formula  symmetry  case  method  result  measured
Hf3WN6  Cmc21  no spin  r2SCAN  calculated smallest direct band-gap energy Eg,dir 2.34 eV  -
Cd1 Se2 Te1 Zn2  Cc  -  HSE06  calculated smallest direct band-gap energy Eg,dir 1.91 eV  -
CaMn2N2 (calcium manganese nitride)  P-3m1  -  HSE06  calculated smallest direct band-gap energy Eg,dir 1.37 eV  -
Cd1 Ge2 Mg1 P4  P2221  -  HSE06  calculated smallest direct band-gap energy Eg,dir 2.05 eV; density ρ 3.79 g/cm3; decomposition energy (negative if stable) 1 meV per atom  -
B4 C1 N4  P3m1  -  HSE06  calculated smallest direct band-gap energy Eg,dir 4.89 eV  -
Ge1 Se1  R-3m  -  r2SCAN+rVV10  calculated smallest direct band-gap energy Eg,dir 0.27 eV  Ge1 Se1 (Pnma): smallest direct gap = 1.15 eV (single crystal, room-temperature absorption)
BaB2O4  R-3c  -  HSE06  calculated smallest direct band-gap energy Eg,dir 6.37 eV  -
SrPbHf2O6 (strontium lead hafnium oxide)  R3  -  HSE06  calculated smallest direct band-gap energy Eg,dir 4.64 eV; calculated electronic band gap Eg with SOC included 4.21 eV  -
Ge1 Re1 S3  P1  -  HSE06  calculated smallest direct band-gap energy Eg,dir 1.61 eV; calculated electronic band gap Eg with SOC included 1.55 eV  -
B3 N1 O6  C2  -  HSE06  calculated smallest direct band-gap energy Eg,dir 2.97 eV  -
Ga1 Ge1 O3  P-31m  -  r2SCAN  calculated smallest direct band-gap energy Eg,dir 3.13 eV  -
CuGaAl2O5 (copper gallium aluminum oxide)  C2/m  -  r2SCAN  calculated smallest direct band-gap energy Eg,dir 2.17 eV  -
BeV2O6 (beryllium vanadium oxide)  P2  -  HSE06  calculated smallest direct band-gap energy Eg,dir 4.31 eV; density ρ 2.51 g/cm3; decomposition energy (negative if stable) -29 meV per atom  -
Ba2MgIrO6 (barium magnesium iridium oxide)  R-3m  -  HSE06  calculated smallest direct band-gap energy Eg,dir 1.96 eV; density ρ 7.14 g/cm3; decomposition energy (negative if stable) 25 meV per atom  -
N2 O7 V1  Pbca  NM calculation  r2SCAN+U+rVV10  calculated smallest direct band-gap energy Eg,dir 1.45 eV  -
B2 Cu1 Fe1 O6  R-3  -  r2SCANh  calculated smallest direct band-gap energy Eg,dir 1.85 eV; density ρ 4.57 g/cm3; decomposition energy (negative if stable) 87 meV per atom  -
Bi2ZnO4 (bismuth zinc oxide)  Cc  -  HSE06  calculated smallest direct band-gap energy Eg,dir 2.69 eV  -
O9 Sb2 Sr4  P321  -  HSE06  calculated smallest direct band-gap energy Eg,dir 4.85 eV  -
Cr1 N5 P2  P21/c  -  HSE06+D3  calculated smallest direct band-gap energy Eg,dir 2.70 eV; density ρ 3.40 g/cm3  -
Pb2OsO4  P42/mbc  -  HSE06  calculated smallest direct band-gap energy Eg,dir 1.80 eV  -
CrTi2O6 (chromium titanium oxide)  P42/mnm  -  HSE06  calculated smallest direct band-gap energy Eg,dir 1.74 eV; density ρ 4.51 g/cm3; decomposition energy (negative if stable) 77 meV per atom  -
Y4InN5 (yttrium indium nitride)  R-3m  -  r2SCAN  calculated smallest direct band-gap energy Eg,dir 1.58 eV  -
Sc2SnO5  P-1  no spin  r2SCAN  calculated smallest direct band-gap energy Eg,dir 4.31 eV  -
N4 P2 S1 Si1  P21  -  r2SCAN+rVV10  calculated smallest direct band-gap energy Eg,dir 2.86 eV  -
Na3RuO4 (sodium ruthenium oxide)  P2/c  -  r2SCAN  calculated smallest direct band-gap energy Eg,dir 1.59 eV  -
N1 O2 Y1 Zr1  Ibca  -  HSE06  calculated smallest direct band-gap energy Eg,dir 3.71 eV; calculated electronic band gap Eg with SOC included 3.38 eV  -
Gd2Zr2O7 (gadolinium zirconium oxide)  Fd-3m  -  HSE06  calculated smallest direct band-gap energy Eg,dir 4.71 eV  -
Ga4 O6 S3 Sr3  P312  -  r2SCANh  calculated smallest direct band-gap energy Eg,dir 3.89 eV; calculated electronic band gap Eg with SOC included 3.71 eV; density ρ 4.10 g/cm3; decomposition energy (negative if stable) 49 meV per atom  -
Cu3NbS4 (copper niobium sulfide)  I-4  -  HSE06  calculated smallest direct band-gap energy Eg,dir 2.45 eV  -
IrTaO5 (iridium tantalum oxide)  P-1  -  r2SCAN+rVV10  calculated smallest direct band-gap energy Eg,dir 0.17 eV  -
Fe3ReO8 (iron rhenium oxide)  C2  -  HSE06  calculated smallest direct band-gap energy Eg,dir 2.27 eV  -
PbAlF7 (lead aluminum fluoride)  Imma  -  HSE06  calculated smallest direct band-gap energy Eg,dir 5.55 eV  -